| crystal | space group | functional | remark | calculated band gap Eg [eV] | experiment |
|---|---|---|---|---|---|
| Ac2Be2O5 | C2/c, #15 | DFT-HSE06 | - | 5.8 | - |
| Nb2WO8 | Pmmn | DFT-HSE06 | - | 3.1 | - |
| TlAg47S24 | Amm2, #38 | r2SCANh | - | 1.8 | - |
| YRu2P2 | I4/mmm, #139 | DFT-r2SCAN | - | 0.0 | - |
| SnGeO4 | I4_1md, #109 | DFT-HSE06 | - | 3.1 | - |
| distrontium stannate (Sr2SnO4) | P4_2/ncm, #138 | DFT-HSE06 | - | 4.6 | Sr2SnO4 (Cmce): optical gap 4.6 eV (roughly, at an unstated temperature, by optical absorption) |
| CuMg2AlS4 | Pmn2_1, #31 | DFT-HSE06 | - | 3.6 | - |
| LiCaAs | P4/nmm, #129 | DFT-HSE06 | - | 1.7 | - |
| 2H-GeSi | - | DFT-HSE06 | - | 1.0 | Si0.5Ge0.5 (alloy, amorphous): optical gap 1.43 eV (film, hydrogenated a-Si,Ge:H, about 50 at.% Ge, magnetron sputtered, Tauc plot) |
| SmZnAsO | R-3m, #166 | DFT-HSE06 | 4f levels left out | 1.1 | SmZnAsO (P4/nmm): band gap 1.9 eV (optical) |
| Ho3Pa3Hf2O16 | Im-3m | DFT-HSE06 | 4f levels left out | 4.6 | - |
| HgZn15Ga2Al2S16Cl12 | P2, #3 | DFT-HSE06 | - | 2.6 | - |